First-principles data

BCu₆Y₂ [Fm-3m, cubic] | SevenNet-l3i5 (machine-learned potential) (remark: without LO-TO splitting) | highest Γ-point phonon frequency: 327 cm⁻¹
As₃Ga₃NSb [Amm2, orthorhombic] | DFT-HSE06 | density of states N(E) averaged over approximately EF ± 0.2 eV: 0.294 states/eV per atom
Au₂CuPS₄ [I-4, tetragonal] | DFT-HSE06 | calculated E_gap: 1.37 eV
Al5P2AsSb2 [R3m], -3% biaxial strain in the (0001) plane, other dimensions held | DFT-r2SCAN | wavenumber of the lowest-lying optical phonon at the Brillouin zone centre (negative if imaginary): 40.74 cm⁻¹
Ag₂CaSe₄Sn [I-4, tetragonal] | DFT-PBEsol | average electron effective mass: 0.10 m0
GeHgO₃ [R-3c, rhombohedral] | PBE0 | V/N: 10.6 A^3/atom
Mg₃N₂ [R-3c, rhombohedral], uniaxially strained by -0.5% along [0001] | DFT-r2SCAN | energy relative to the unstrained structure: 0.193 meV per atom | uniaxial tensile stress (negative in compression): -0.941 GPa
Ba2PdPtH8 [C2/m] | DFT-PBEsol | average electron effective mass: 0.33 m0
BrClPb [P3m1, trigonal] | rVV10 | V/N: 33.1 A^3/atom
SiTiZr [P-62m, hexagonal] | DFT-PBEsol | density of states N(E) averaged over approximately EF ± 0.2 eV: 0.672 states/eV per atom | GH: 88.31 GPa | VRH-averaged elastic modulus E: 220.6 GPa | stiffness matrix element C11: 266.2 GPa | stiffness matrix element C12: 76.79 GPa | stiffness matrix element C13: 108.7 GPa
FePt [P4/nmm, tetragonal] | AM05 (remark: doubtful: it includes the strain energy of another functional's geometry) | E_form: -0.11 eV per atom; vs experimental value: FePt (P4/mmm): formation enthalpy = -46 kJ/mol (high-temperature direct synthesis calorimetry)
rhombohedral Sb2Te3 [R-3m], +1.2% shear strain between [1-100] and [11-20] | HSE06+D3(BJ) (remark: doubtful: the gap is so narrow that the bands may be crossed or inverted) | calculated E_gap: 0.12 eV; vs experimental value: unstrained Sb2Te3 (rhombohedral, R-3m): band gap = 0.3 eV
AlSi₂Y [P-3m1, trigonal] | DFT-HSE06 (remark: doubtful: it includes the strain energy of another functional's geometry) | E_form: -0.50 eV per atom
In₃S₂Sb [Fmmm, orthorhombic] | TM | density of states N(E) averaged over approximately EF ± 0.4 eV: 0.315 states/eV per atom
CdInSc₂ [Fm-3m, cubic] | DFT-HSE06 | calculated E_gap: 0.00 eV
GaIr₂Sc [Fm-3m, cubic], under biaxial strain of +2% in the (110) plane | DFT (LDA) (remark: without LO-TO splitting) | highest Γ-point phonon frequency: 293 cm⁻¹
Mg4ZnSe5 [I4/m] | DFT-PBEsol | E_form: -1.08 eV per atom
Al₂Ga₃N₆Y [P-4m2, tetragonal] | DFT-HSE06 | calculated Eg (direct): 2.924 eV
In3Al2AsSb4 [R3m], -0.5% biaxial strain in the (0001) plane | SevenNet-l3i5 (machine-learned potential) (remark: without LO-TO splitting) | highest Γ-point phonon frequency: 320 cm⁻¹
Sc4Au6CuPd [I4mm] | DFT-PBEsol | wavenumber of the lowest-lying optical phonon at the Brillouin zone centre (negative if imaginary): 45.19 cm⁻¹
GaGeRhRu [F-43m, cubic] | DFT-PBEsol (remark: without LO-TO splitting) | highest Γ-point phonon frequency: 207 cm⁻¹
Te₂V [P-6m2, hexagonal], +2% equibiaxial strain in (0001), other strain components zero | SOGGA | magnetization M: 0.31 Bohr magnetons per atom
3R-S₂W, under +4.5% shear between [1-100] and [11-20] | GFN1-xTB (tight binding) | wavenumber of the lowest-lying optical phonon at the Brillouin zone centre (negative if imaginary): 303.4 cm⁻¹
Mo₄RuV [P4/mmm, tetragonal], at the lattice parameters of Nb₄VRu | HSE12s | calculated E_gap: 0.00 eV